Task: estimate the DFT-r2SCAN result for Ga5AlP5As (P1).
Answer: a 3.873 Å, lattice parameter b 6.819 Å and lattice constant c 10.25 Å

Task: estimate the DFT-r2SCAN result for BiScSb₂S₆ (Cm).
Answer: hole effective mass mh* harmonically averaged over directions 0.417 mₑ

Q: What does HISS give for the (0 0 1) facet of Pt₂Rh (I4₁/amd) (11.6 Å thick film)?
A: The density of states within about 0.2 eV of the Fermi energy is 1.194 states/eV per atom.

Q: What does DFT-PBEsol give for a thin (101̄0)-oriented layer of SnCo₃Nb₂ (thickness ≈ 9 Å, indices referred to the ordered cell, Rh substituted for the outermost Co)?
A: The calculated VBM–CBM gap is 0.00 eV.

Task: estimate the SevenNet-l3i5 (machine-learned potential) result for MnFe2Co (P-6m2).
Answer: shear modulus (VRH average) 101.0 GPa, modulus of elasticity (Hill average) 227.6 GPa, C11 219.6 GPa, C12 29.23 GPa, C13 5.66 GPa and C33 424.7 GPa

Measurements on Tl6SI4 (P4/mnc) find a = 9.176, c = 9.588 Å (293 K, diffraction).
Task: estimate the DFT-HSE06 result for Tl6SI4 (P4/mnc).
Answer: a 9.475 Å and lattice constant c 9.903 Å

Q: What does vdW-DF2 give for the (1 0 0) facet of PtRh₂Fe (I4̄m2) (7.6 Å thick film) (remark: doubtful: it includes the strain energy of another functional's geometry)?
A: The surface energy is 1.65 J m⁻².

Q: What does DFT-PBEsol give for Sc₅As₄S (I4/m)?
A: The density of states within about 0.4 eV of the Fermi energy is 0.241 states/eV per atom.